Ag2RhO2 (P-3m1) / DFT (r2SCAN) / formation enthalpy: -0.57 eV atom⁻¹
Cs2AgSbF6 (R3m) / hybrid DFT (HSE06) / calculated direct gap E$_{g}$^dir: 4.59 eV
Cs3AcAsO3(AsO4) (P3m1) / DFT (r2SCAN) / E$_{ST}$ (hole): 1.05 eV / self-trapped hole level depth: 2.41 eV
LaSb$_{2}$ (#139) / r²SCAN+rVV10 / cell volume per atom: 33.9 Å³/atom
TaO(AsO$_{4}$) (#85) / DFT (r2SCAN) / calculated density: 6.43 g/cm^3 / energy above the convex hull of competing phases: 6 meV/atom / cohesive energy of the solid: 5.79 eV atom⁻¹
S-bridged Si dimer terminated by H (left) and CH$_{3}$ (right) at a strain of +1% / Quantum ESPRESSO (PBE, equivalent core) / Si 2p core-level shift of the right atom: 0.84 eV
TlAlF$_{4}$ (#140) / DFT (r2SCAN) / cell volume per atom: 13.7 Å³/atom [measured: volume 14.11 Å³/atom (diffraction)]
ZnTe with 10% CdTe, doped with 10^18.2 cm⁻³ As, grown at 1000 °C with anion share 0.7 / VASP (PBEsol with hybrid band edges) / log₁₀ of the valence-band hole concentration in cm⁻³: 18.03 / acceptor level measured from the valence-band edge: 0.0519 eV / compensating charge density (log10 of the value in cm⁻³): 15.48 / μ − μ$_{sat}$: -0.331 eV
ordered NiSn$_{0.25}$Ge$_{0.75}$ (#11) / DFT (r2SCAN) / cell volume per atom: 14.3 Å³/atom
Na$_{2}$LiLaV$_{2}$O$_{8}$ (#164) / DFT (r2SCAN) / calculated band gap E$_{g}$: 4.01 eV
Na$_{2}$ZrBr$_{6}$ (#148) / DFT (r2SCAN) / electron effective mass: 5.08 mₑ
ThTe$_{2}$I$_{2}$ (#12) / hybrid DFT (HSE06) / calculated direct gap E$_{g}$^dir: 1.49 eV
Li$_{2}$ZrI$_{6}$ (#148), (0001)-oriented surface / HSE06, with the vacuum from r²SCAN+rVV10 / HSE06 depth of the valence band maximum below the vacuum level: 6.81 eV / electron affinity χ calculated with HSE06: 4.24 eV
MgH$_{2}$F$_{4}$ (#43) / r²SCAN+rVV10 / calculated density: 2.59 g/cm^3 / energy above the convex hull of competing phases: 20 meV/atom / cohesive energy of the solid: 4.03 eV atom⁻¹
chalcopyrite CuGaSe$_{2}$, neutral V$_\text{Se}$, selenium chemical potential at its upper limit / r²SCAN+rVV10 / formation enthalpy: 2.96 eV
Ni7Cd2B7 (Imma) / DFT (r2SCAN) / calculated density: 7.66 g/cm^3 / energy above the convex hull of competing phases: 34 meV/atom / cohesive energy of the solid: 5.06 eV atom⁻¹ / density of states at the Fermi energy: 0.29 per eV per atom
Ga2SnO4Cl2 (C2/m) / r²SCAN+rVV10 / m*$_{DOS}$,e: 0.38 mₑ / lightest principal electron mass: 0.31 mₑ / maximum directional electron effective mass: 0.49 mₑ / energy separation to the next conduction band at the CBM: 3.05 eV / m*$_{DOS}$,h: 17.78 mₑ / hole effective mass in the lightest direction: 6.43 mₑ
CaRhSi (P213), (211) surface / DFT (r2SCAN) / surface energy: 1.12 J m⁻²
knock-on displacement of Ge in SiC at a strain of −2% / VASP (LDA) / displacement energy E$_{d}$: 29.8 eV / electron threshold energy for knock-on displacement: 616 keV / return barrier: 0.818 eV / pair relaxation volume: 12.1 Å^3
TaSBr (#44), (001)-oriented surface / the study of adsorption in HSE06 (starting from r²SCAN's structures) / CO adsorption energy (HSE06): -1.08 eV
BiMn$_{2}$O$_{6}$ (#12) / r²SCAN+U / cell volume per atom: 11.7 Å³/atom
ZnTe:Sb (N_Sb = 10^17.5 cm⁻³, T$_{growth}$ = 320 °C, anion share = 0) / VASP (PBEsol) (remark: an upper limit) / compensating charge density (log10 of the value in cm⁻³): 12
AuMg (B$_{2}$) under conditions of magnesium richness 0.7 / VASP (PBEsol) / percentage of exposed {100} facets: 16.4 % / mean work function: 3.94 eV / scatter in the work function φ: 256 meV / mean surface stress: 1.52 N/m
Ra$_{2}$BaTiO$_{5}$ (#99) / DFT (r2SCAN) / formation enthalpy: -3.05 eV atom⁻¹